Q: What does GGA-PBEsol give for HfMoN2 in P3m1 (-2.4% biaxial strain in the (0001) plane)?
A: The DOS near E$_{F}$ (about ±0.4 eV) is 0.330 states/eV per atom, the strain energy per atom is 23.99 meV/atom and the average of the two in-plane principal stresses (tension taken as positive) is -15.39 GPa.

Q: What does GGA-PBE give for cubic indium(III) nitride (InN) in F-43m, cubic (-2% uniaxial deformation along [111])?
A: The a is 5.022 Å, the calculated density is 6.759 g/cm^3, the mean nearest-neighbour distance is 2.166 Å, the smallest first-neighbour distance of indium is 2.166 Å, the distance from In to its farthest first-shell neighbor is 2.178 Å and the average transverse strain is 0.494 %.
As measured, unstrained InN (cubic, F-43m) has a = 4.98 Å (300 K) and a density of 6.97 g/cm³ (X-ray).

Task: estimate the LAK result for Mn2ZrTiO6 in R3 (+1.5% biaxial strain in the (0001) plane, other dimensions held).
Answer: calculated smallest valence-to-conduction band gap at the same k-point 2.009 eV

Q: What does MACE-MPA-0 (machine-learned potential) give for Li4SiO4 in Cmcm?
A: The bulk modulus K is 88 GPa.

Q: What does GFN1-xTB (tight binding) give for elemental silicon clathrate VIII (+1.2% uniaxial deformation along [001])?
A: The volume per atom is 24.3 Å3/atom.
In experiments on unstrained Si (Fd-3m), the volume is 20.02 Å³/atom (298 K, diffraction).

Q: What does r2SCAN meta-GGA give for a freestanding sheet of cadmium(II) fluoride (CdF$_{2}$) (isotropic in-plane strain of +1%) (remark: doubtful)?
A: The reciprocal of the direction-averaged inverse hole effective mass is 1.819 m₀.

Q: What does GGA-PBEsol give for hexagonal Pd$_{8}$In$_{3}$Sb in P-6m2, hexagonal (remark: doubtful: it includes the strain energy of another functional's geometry)?
A: The formation energy from the elements is -0.45 eV/atom.

Task: estimate the MACE-MPA-0 (machine-learned potential) result for CsLiTa2O6 in Amm2.
Answer: formation energy from the elements -2.67 eV/atom

Task: estimate the HSE06@PBE result for a freestanding sheet of thallous bromide (TlBr) (isotropic in-plane strain of +3.2%).
Answer: E$_{vac}$ − E$_{CBM}$ 2.39 eV

Task: estimate the HSE03 result for Ba8Bi4OH2 in I4/mmm.
Answer: calculated smallest valence-to-conduction band gap at the same k-point 0.874 eV

Q: What does r2SCAN+D3(BJ)-ATM give for trigonal tellurium (remark: without LO-TO splitting)?
A: The top zone-centre optical mode is 140 cm-1.
In the lab, Te (P3221) shows a highest zone-centre phonon of 142 cm⁻¹ (Raman).

Task: estimate the DFT-LDA result for L12 TiCo3 in Pm-3m.
Answer: net magnetic moment μ 0.00 μB/atom

Task: estimate the GFN1-xTB (tight binding) result for bct elemental tin in I4/mmm, tetragonal (relaxed from Immm).
Answer: volume per atom 19.8 Å3/atom
In experiments on it, the volume is 29.51 Å³/atom (diffraction).

Task: estimate the SCAN result for rhombohedral Li$_{2}$ZrMoO$_{6}$ in R3, rhombohedral (remark: doubtful: it includes the strain energy of another functional's geometry).
Answer: formation energy from the elements -2.73 eV/atom

Task: estimate the GGA-PBEsol result for CdZnGe4O10 in Amm2 (-2.4% biaxial strain in the (001) plane).
Answer: a 9.858 Å, b 3.489 Å, c 10.34 Å, calculated density 5.869 g/cm^3, mean nearest-neighbour distance 1.877 Å and smallest first-neighbour distance of zinc 1.958 Å

Task: estimate the PET-OMat-S (machine-learned potential) result for orthorhombic Fe$_{2}$CoPtNi$_{4}$ in Pmmm, orthorhombic.
Answer: formation energy from the elements -0.12 eV/atom

Task: estimate the SevenNet-0 (machine-learned potential) result for tetragonal MoMnNi$_{2}$ in P4/mmm, tetragonal (remark: not the ground state; doubtful: it relaxed to a cell whose proportions differ from the given one's by over 8%).
Answer: bulk modulus K 142 GPa

Task: estimate the LAK result for ZrMn4Al8 in I4/mmm (at 8 GPa).
Answer: DOS near E$_{F}$ (about ±0.4 eV) 0.450 states/eV per atom

Task: estimate the GGA-PBEsol result for TaNbSe5 in I4mm.
Answer: volume per atom 38.9 Å3/atom

Q: What does GGA-PBE give for tetragonal Cu$_{3}$Bi$_{3}$Sn$_{2}$ in P4mm, tetragonal?
A: The volume per atom is 23.1 Å3/atom.

Task: estimate the GW (G0W0@LDA) result for cubic tungstic oxide (WO$_{3}$) in Pm-3m, cubic (+2.4% biaxial strain parallel to (001)).
Answer: calculated VBM–CBM gap 0.99 eV
In the lab, unstrained WO3 (phase not stated) shows a band gap of 2.8 eV (indirect, approximate).

Task: estimate the GGA-PBEsol result for orthorhombic Co$_{3}$NiSi$_{8}$ in Cmmm, orthorhombic.
Answer: DOS near E$_{F}$ (about ±0.4 eV) 0.281 states/eV per atom

Task: estimate the CHGNet 0.3.0+D3(BJ) (machine-learned potential) result for trigonal WSSe in P-3m1, trigonal (+0.75% uniaxial deformation along [11-20]).
Answer: strain energy per atom 0.301 meV/atom and uniaxial stress (tension positive) 0.705 GPa

Task: estimate the r2SCAN+D3(BJ) result for triclinic Te$_{5}$Se$_{7}$ in P1, triclinic (+1% biaxial strain parallel to (001)).
Answer: strain energy per atom 0.742 meV/atom and average of the two in-plane principal stresses (tension taken as positive) 0.412 GPa

Task: estimate the optB86b-vdW result for LaYScBiO6 in Pm.
Answer: m$_{e}$* 1.02 m₀

Task: estimate the MACE-MPA-0+D3(BJ) (machine-learned potential) result for Ga4TeSe2S in P3m1.
Answer: softest optical mode frequency at q = 0 (negative if unstable) 20.20 cm-1

Task: estimate the GGA-PBEsol result for trigonal SnGe$_{2}$Te$_{3}$ in P-3m1, trigonal (+1.5% uniaxial deformation along [11-20]) (remark: doubtful: the gap is so narrow that the bands may be crossed or inverted).
Answer: calculated VBM–CBM gap 0.07 eV

Task: estimate the rev-vdW-DF2 result for trigonal W$_{2}$Mo$_{2}$Se$_{5}$Te$_{3}$ in P3m1, trigonal (-2% uniaxial deformation along [11-20]).
Answer: a 3.381 Å, c 27.00 Å, calculated density 8.411 g/cm^3, mean nearest-neighbour distance 2.586 Å, smallest first-neighbour distance of tellurium 2.708 Å and distance from Te to its farthest first-shell neighbor 2.727 Å

Task: estimate the GGA-PBEsol result for YInN2 in P4/mmm.
Answer: volume per atom 13.6 Å3/atom

Task: estimate the revPBE result for cubic CuRh$_{2}$O$_{4}$ in Fd-3m, cubic (+1% biaxial strain parallel to (001)).
Answer: net magnetic moment μ 0.00 μB/atom

Q: What does DFT-LDA give for SbVSe4 in P-6m2 (+3% biaxial strain in the (11-20) plane, other dimensions held)?
A: The calculated VBM–CBM gap is 0.00 eV.

Task: estimate the MACE-MPA-0 (machine-learned potential) result for NaCl-type lutetium monobismuthide (ε = +1.6% along [111], all other strain components zero).
Answer: softest optical mode frequency at q = 0 (negative if unstable) 108.5 cm-1